Sc2InAl3N6 (space group Pmm2), P substituting for N (next to 4 Al and 2 In), 1 in 24 by r2SCAN → theoretical largest gap near EF 1.398 eV, theoretical gap between the highest occupied and lowest unoccupied levels 1.398 eV
monoclinic Y2O3 (space group C2/m), Pb substituting for Y (site 2 of 3), 1 in 12 by HSE06 → theoretical largest gap near EF 2.732 eV, theoretical gap between the highest occupied and lowest unoccupied levels 0.787 eV, total spin moment ms of the cell 1 μ_B, largest atomic spin magnetic moment 0.197 μ_B [lab value: undoped Y2O3 (Ia-3): band gap = 5.8 eV]
Zn2HgSSe2 (space group P3m1, trigonal), aluminum-on-mercury substitution, site fraction 1/4 by HSE06 → theoretical largest gap near EF 1.337 eV, theoretical gap between the highest occupied and lowest unoccupied levels 0.000 eV
Tl2AgI3 (space group R-3, rhombohedral), bromine-on-iodine substitution (1-fold site), site fraction 1/18 by HSE06 → theoretical largest gap near EF 3.225 eV, theoretical gap between the highest occupied and lowest unoccupied levels 3.225 eV
NbCu2KSe4 (space group Pm, monoclinic), tellurium-on-selenium substitution (next to 1 Cu and 1 Nb), site fraction 1/16 by PBE0 → theoretical largest gap near EF 3.165 eV, theoretical gap between the highest occupied and lowest unoccupied levels 3.165 eV
MgV2O6 (magnesium metavanadate) (space group C2/m, monoclinic), phosphorus-on-oxygen substitution (5-fold site), site fraction 1/36 by HSE06 (remark: doubtful) → theoretical largest gap near EF 1.984 eV
NiPt3Ti4Ge4 (space group Amm2, orthorhombic) by PBEsol → theoretical largest gap near EF 0.788 eV, theoretical gap between the highest occupied and lowest unoccupied levels 0.788 eV
B4PAs2Sb (space group Pmm2, orthorhombic) by r2SCAN+D3(BJ) → theoretical largest gap near EF 0.690 eV, theoretical gap between the highest occupied and lowest unoccupied levels 0.690 eV
orthorhombic-II hafnium(IV) oxide, lead-on-hafnium substitution, site fraction 1/8 by LDA → theoretical largest gap near EF 1.518 eV, theoretical gap between the highest occupied and lowest unoccupied levels 1.518 eV [lab value: undoped HfO2 (monoclinic, P21/c): band gap = 5.8 eV]
Sr2SiO4 (space group Fddd) by HSE06 → theoretical largest gap near EF 5.672 eV, theoretical gap between the highest occupied and lowest unoccupied levels 5.672 eV
AgBiW2O8 (space group C2/m), neutral W interstitial, 24-atom cell by r2SCAN → theoretical largest gap near EF 0.835 eV, theoretical gap between the highest occupied and lowest unoccupied levels 0.051 eV
TlKRb2I4 (space group P2/m, monoclinic), neutral lithium in an interstitial position, 32-site supercell by DD-RSH-CAM → theoretical largest gap near EF 2.930 eV, theoretical gap between the highest occupied and lowest unoccupied levels 2.357 eV, total spin moment ms of the cell 1 μ_B, largest atomic spin magnetic moment 0.226 μ_B
Ga6Te3SeS2 (space group Cm, monoclinic) by r2SCAN+D3(BJ) → theoretical largest gap near EF 1.506 eV, theoretical gap between the highest occupied and lowest unoccupied levels 1.506 eV
ordered Sn0.25Ge0.25Si0.5O2 (space group P2/m, monoclinic), neutral missing oxygen atom (next to 2 Si), 48-site supercell by r2SCAN → theoretical largest gap near EF 3.472 eV, theoretical gap between the highest occupied and lowest unoccupied levels 3.472 eV
Ni2CaP2O8 (space group R-3, rhombohedral), barium-on-calcium substitution, site fraction 1/4 by HSE06 → theoretical largest gap near EF 5.592 eV, theoretical gap between the highest occupied and lowest unoccupied levels 5.592 eV, total spin moment ms of the cell 0.000 μ_B, largest atomic spin magnetic moment 1.757 μ_B
CdCs2S2 (space group Ibam, orthorhombic) by HISS → theoretical largest gap near EF 3.701 eV, theoretical gap between the highest occupied and lowest unoccupied levels 3.701 eV
CdBaS2 (space group Pnma, orthorhombic), zinc-on-cadmium substitution, site fraction 1/8 by N12 → theoretical largest gap near EF 1.927 eV, theoretical gap between the highest occupied and lowest unoccupied levels 1.927 eV
InAlPSb (space group Pmc21) by PBEsol → theoretical largest gap near EF 0.445 eV, theoretical gap between the highest occupied and lowest unoccupied levels 0.445 eV
MgCaS2O8 (space group P-3m1, trigonal) by HLE17 → theoretical largest gap near EF 6.647 eV, theoretical gap between the highest occupied and lowest unoccupied levels 6.647 eV
ordered YIn1.5Al1.5N4 (space group P-4, tetragonal), neutral missing indium atom (site 1 of 2), 32-site supercell by DD-r2SCANH → theoretical largest gap near EF 2.000 eV, theoretical gap between the highest occupied and lowest unoccupied levels 2.000 eV, total spin moment ms of the cell 1 μ_B, largest atomic spin magnetic moment 0.364 μ_B
YBiO3 (space group C2/c), Ge substituting for Bi, 1 in 8 by DD-r2SCANH → theoretical largest gap near EF 3.146 eV, theoretical gap between the highest occupied and lowest unoccupied levels 3.146 eV, total spin moment ms of the cell 1 μ_B, largest atomic spin magnetic moment 0.340 μ_B [lab value: YBiO3 (defective fluorite-type cubic, Fm-3m): smallest direct gap = 3.6 eV (film, spectroscopic ellipsometry and optical transmission)]
hexagonal GaInO3 (space group P6_3/mmc, hexagonal), copper-on-gallium substitution, site fraction 1/6 by r2SCAN → theoretical largest gap near EF 1.116 eV [lab value: undoped GaInO3 (β-Ga2O3 type, C2/m): band gap = 3.3 eV (approximate)]
SnHfS4 (space group C2/m, monoclinic) by r2SCAN+rVV10 → theoretical largest gap near EF 0.513 eV, theoretical gap between the highest occupied and lowest unoccupied levels 0.513 eV
PtK2C6N6 (space group P-31m, trigonal), germanium-on-carbon substitution, site fraction 1/18 by HISS → theoretical largest gap near EF 4.688 eV, theoretical gap between the highest occupied and lowest unoccupied levels 4.688 eV